According to r2SCAN, a substitutional titanium impurity at the zirconium site (Ti_Zr) (site 2 of 2) in hexagonal CaZr3N4 in P63/mmc, #194 (1/18 substitution) has a substitution energy of 0.6 eV.
At the r2SCAN+D3(BJ) level, the (010) facet of orthorhombic Pd5CuGa6 in Cmmm, #65 (13.0 Å thick film) shows a DOS near EF (about ±0.2 eV) of 0.313 states/eV per atom.
At the AM05 level, a substitutional selenium impurity at the carbon site (Se_C) (site 5 of 5) in trigonal SiC in P3m1, #156 (1/20 substitution) (remark: doubtful: it includes the strain energy of another functional's geometry) shows a substitution energy of 3.3 eV.
At the rMS-RPBEl level, a neutral phosphorus vacancy defect (Vac_P) in trigonal MgBe2P2 in P-3m1, #164 (45-atom simulation cell, with respect to the elemental phases) shows a defect formation energy of 3.9 eV.
At the vdW-DF-cx level, a neutral selenium vacancy defect (Vac_Se) (site 3 of 3) in orthorhombic Ba2ZnSe3 in Pnma, #62 (48-atom simulation cell, with respect to the elemental phases) (remark: doubtful: it includes the strain energy of another functional's geometry) shows a defect formation energy of 4.3 eV.
According to r2SCAN+D3(BJ), a substitutional sulfur impurity at the selenium site (S_Se) (site 1 of 5) in monoclinic ordered MoSe1.25Te0.75 in Cm, #8 (x_S = 10%) has an a-axis length of 27.46 Å, a unit-cell edge length b of 3.378 Å, a lattice constant c of 5.845 Å, an average nearest-neighbor distance at the 3-coordinate dopant site of 2.420 Å and a ΔV/V (per-atom volumes) of -0.809 %.
At the HSE06 level, triclinic Sn2GeTe4 in P-1, #2 shows a DOS near EF (about ±0.4 eV) of 0.327 states/eV per atom.
At the LDA level, Ru substituting for Ir in Sr2IrCoSi2 in P-4m2 (1 in 4) shows a DOS near EF (about ±0.4 eV) of 0.573 states/eV per atom.
According to PBEsol, a neutral Co-on-Fe antisite in Ti2FeCoSb2 in P-4m2 (24-atom cell, from the pure elements) has a defect formation energy of -0.9 eV.
According to r2SCAN, a substitutional silver impurity at the molybdenum site (Ag_Mo) in tetragonal TiNbMo2 in P4/mmm, #123 (1/16 substitution) has a DOS near EF (about ±0.4 eV) of 1.041 states/eV per atom.
According to optPBE-vdW, a neutral Co-on-Mn antisite (next to 4 Co, 4 Ni and 4 Pt) in Mn3Co2Pt2Ni5 in Pm (24-atom cell) has a DOS near EF (about ±0.4 eV) of 1.206 states/eV per atom, a spin polarisation near the Fermi level of -20.67 %, a net spin magnetization integrated over the cell of 32.32 μB and a largest atomic spin magnetic moment of 3.347 μB.
At the HSE06 level, a substitutional tellurium impurity at the bromine site (Te_Br) (4-fold site) in tetragonal CsLi2Br3 in P-4m2, #115 (1/24 substitution) shows a substitution energy of 3.1 eV.
At the r2SCAN level, a neutral Pd-on-Sc antisite in Sc2PtPd in Fm-3m (32-atom cell) shows an average outward movement of the atoms coordinating the defect site of 0.128 Å and a maximum host-atom displacement Δr_max of 0.180 Å.
According to HSE06, tetragonal ordered PtNi2Al2.5Ga0.5 in I4mm, #107 (two solute atoms near each other) (remark: doubtful: it includes the strain energy of another functional's geometry) has an energy of the pair relative to the two isolated defects of 0.182 eV.
According to HSE06, orthorhombic Pt4Pd5Zn in Pmmm, #47 has a DOS near EF (about ±0.2 eV) of 0.947 states/eV per atom.
According to optB88-vdW, tetragonal LaRu4B4 in P42/n, #86 has a DOS near EF (about ±0.4 eV) of 0.532 states/eV per atom.
According to rev-vdW-DF2, orthorhombic TaMo2BC in Pmc21, #26 (remark: doubtful: it includes the strain energy of another functional's geometry) has a mixing energy relative to TaMo2B2 and TaMo2C2 in the P4/mbm structure of 46.67 meV per atom.
According to HSE06, a substitutional lutetium impurity at the scandium site (Lu_Sc) in cubic ScNi2In in Fm-3m, #225 (1/8 substitution) has a DOS near EF (about ±0.4 eV) of 0.468 states/eV per atom.
At the MACE-MPA-0 (machine-learned potential) level, a substitutional mercury impurity at the gallium site (Hg_Ga) (next to 3 N and 1 P) in monoclinic ordered Ga0.75Al1.25NP in Pm, #6 (1/6 substitution) shows a substitution energy of 1.6 eV.
At the r2SCAN level, the (100) facet of monoclinic TaNb6Mo2 in C2/m, #12 (4.9 Å thick film) shows a mean NN distance of 2.681 Å, an extent of the slab's atomic coordinates along the surface normal of 3.067 Å and a shortest nearest-neighbor distance of 2.639 Å.
According to r2SCAN+D3(BJ), a neutral silver vacancy defect (Vac_Ag) in monoclinic BaLaAgS3 in C2/m, #12 (36-atom simulation cell, with respect to the elemental phases) has a defect formation energy of 1.1 eV.
In experiments on bulk MgWO4 (wolframite, monoclinic, P2/c), the band gap is 4.06 eV. At the rev-vdW-DF2 level, a 2D form of monoclinic MgWO4 in C2/c, #15 (1 layer thick) shows a calculated direct gap Eg,dir of 4.043 eV.
According to r2SCAN+D3(BJ), trigonal Ti5Cu3Al2 in P3m1, #156 has a DOS near EF (about ±0.4 eV) of 0.764 states/eV per atom.
According to r2SCAN, the (10-11) surface of Ir2Pd3 in R-3m (7.1 Å film) has an E_surf of 2.2 J m⁻².
According to MACE-MPA-0 (machine-learned potential), orthorhombic Ta3Nb2Fe in Cmmm, #65 has a G_VRH of 58.37 GPa, a VRH Young's modulus of 160.3 GPa, a νH of 0.373, a polycrystalline P-wave velocity of 4.755 km s⁻¹, a transverse wave speed cT in a polycrystalline solid of 2.141 km s⁻¹ and a θD from the mean sound velocity of 279.3 K.
According to HSE06, hexagonal La3RhAl3Sn2 in P-62m, #189 (remark: doubtful: it includes the strain energy of another functional's geometry) has a ΔHf of -0.8 eV atom⁻¹.
At the AM05 level, face-centered cubic Rh shows a DOS near EF (about ±0.4 eV) of 1.422 states/eV per atom.
According to HSE06, the (100) facet of monoclinic Lu2O3 in C2/m, #12 (11.2 Å thick film) has an E_surf of 1.3 J m⁻².
At the r2SCAN level, the (110) surface of Cs2NaTiCl6 in Fm-3m (14.6 Å film) shows a VBM depth below vacuum of 4.6 eV.
At the rev-vdW-DF2 level, the (110) facet of cubic TiMnCoGe in F-43m, #216 (6.1 Å thick film) shows a total magnetic moment per atom of 0.4 μB per atom.
At the HISS level, VPdS2 in P-6m2 shows a DOS near EF (about ±0.4 eV) of 0.310 states/eV per atom.
According to r2SCAN, P substituting for Te (next to 3 K, 1 Sc and 2 Y) in K2YScTe4 in P2/m (1 in 16) has an a-axis length of 7.549 Å, a unit-cell edge length b of 4.353 Å, a lattice constant c of 8.559 Å, an average nearest-neighbor distance at the 6-coordinate dopant site of 3.078 Å and a ΔV/V (per-atom volumes) of -1.789 %.